Calculated properties

[SevenNet-l3i5 (machine-learned potential)] Pb2Ge3Si7 (No. 8): Voigt–Reuss–Hill shear modulus = 19.68 GPa, Hill Young's modulus EH = 52.87 GPa, νH = 0.344, polycrystalline longitudinal elastic wave velocity vl = 4.152 km s⁻¹, polycrystalline transverse sound velocity = 2.027 km s⁻¹, ΘD (elastic) = 235.2 K
[PET-OMAD-S (machine-learned potential)] Sc3Si2Cl (P-3m1): Voigt–Reuss–Hill shear modulus = 30.56 GPa, Hill Young's modulus EH = 78.50 GPa, c11 = 89.53 GPa, c12 = 44.27 GPa, c13 = 43.36 GPa, c33 = 106.3 GPa
[MACE-MPA-0 (machine-learned potential)] V3InN4 (Pm-3m) (remark: not the ground state): Voigt–Reuss–Hill shear modulus = 63.07 GPa, Hill Young's modulus EH = 172.8 GPa, c11 = 310.6 GPa, c12 = 176.7 GPa, c44 = 60.58 GPa, νH = 0.370
[PET-OMat-S (machine-learned potential)] Ca2PH (No. 156): Voigt–Reuss–Hill shear modulus = 8.52 GPa, Hill Young's modulus EH = 23.14 GPa, c11 = 58.25 GPa, c12 = 28.95 GPa, c13 = 12.50 GPa, c33 = 35.11 GPa
[PET-OMat-S (machine-learned potential)] MgSnBi2 (R3m): Voigt–Reuss–Hill shear modulus = 9.69 GPa, Hill Young's modulus EH = 26.22 GPa, c11 = 47.72 GPa, c12 = 24.70 GPa, c13 = 18.49 GPa, c33 = 48.05 GPa
[PET-OMat-S (machine-learned potential)] Mn2CoNi (Pmmm) (remark: not the ground state): Voigt–Reuss–Hill shear modulus = 117.6 GPa, Hill Young's modulus EH = 288.0 GPa, νH = 0.225, polycrystalline longitudinal elastic wave velocity vl = 6.101 km s⁻¹, polycrystalline transverse sound velocity = 3.634 km s⁻¹, ΘD (elastic) = 545.1 K
[DFT (PBEsol)] wurtzite CdSe (No. 186): Voigt–Reuss–Hill shear modulus = 15.16 GPa, Hill Young's modulus EH = 41.51 GPa, c11 = 74.14 GPa, c12 = 45.24 GPa, c13 = 38.26 GPa; vs experiment: shear modulus 15 GPa (polycrystal, 298 K), Young's modulus 42 GPa, C11 70.46 GPa (hexagonal, single crystal, 298 K), C12 46.1 GPa, C13 39.3 GPa (single crystal, 298 K)
[PET-OMat-S (machine-learned potential)] HfTiSi4 (F222): Voigt–Reuss–Hill shear modulus = 91.49 GPa, Hill Young's modulus EH = 223.6 GPa
[PET-OMat-S (machine-learned potential)] Pb5Ge11 (No. 156): Voigt–Reuss–Hill shear modulus = 21.48 GPa, Hill Young's modulus EH = 55.07 GPa, c11 = 70.72 GPa, c12 = 30.47 GPa, c13 = 22.94 GPa, c33 = 84.36 GPa
[PET-OMat-S (machine-learned potential)] WSeO6 (No. 4): Voigt–Reuss–Hill shear modulus = 42.46 GPa, Hill Young's modulus EH = 105.8 GPa, νH = 0.246, polycrystalline longitudinal elastic wave velocity vl = 4.793 km s⁻¹, polycrystalline transverse sound velocity = 2.784 km s⁻¹, ΘD (elastic) = 385.3 K
[PET-OMat-S (machine-learned potential)] Zn3Mg3TeS2Se3 (No. 157): Voigt–Reuss–Hill shear modulus = 20.02 GPa, Hill Young's modulus EH = 53.02 GPa, c11 = 78.46 GPa, c12 = 38.75 GPa, c13 = 31.65 GPa, c33 = 92.23 GPa
[MACE-MPA-0 (machine-learned potential)] PdSe2 (No. 205): Voigt–Reuss–Hill shear modulus = 24.99 GPa, Hill Young's modulus EH = 66.87 GPa, c11 = 100.7 GPa, c12 = 52.70 GPa, c44 = 25.67 GPa, νH = 0.338
[DFT (LDA)] Pb2SSe (No. 166): Voigt–Reuss–Hill shear modulus = 33.89 GPa, Hill Young's modulus EH = 86.21 GPa, c11 = 106.5 GPa, c12 = 32.67 GPa, c13 = 50.08 GPa, c33 = 87.99 GPa
[SevenNet-0 (machine-learned potential)] BaCa3O (No. 221): Voigt–Reuss–Hill shear modulus = 8.78 GPa, Hill Young's modulus EH = 23.79 GPa, c11 = 30.11 GPa, c12 = 26.05 GPa, c44 = 20.52 GPa
[DFT (PBE)] Heusler TaRu2Al (Fm-3m): Voigt–Reuss–Hill shear modulus = 132.6 GPa, Hill Young's modulus EH = 336.2 GPa, c11 = 425.6 GPa, c12 = 148.5 GPa, c44 = 128.8 GPa, νH = 0.267
[EAM (force field)] TaWCo4 (F-43m): Voigt–Reuss–Hill shear modulus = 76.87 GPa, Hill Young's modulus EH = 205.3 GPa, c11 = 289.1 GPa, c12 = 167.2 GPa, c44 = 89.81 GPa, νH = 0.335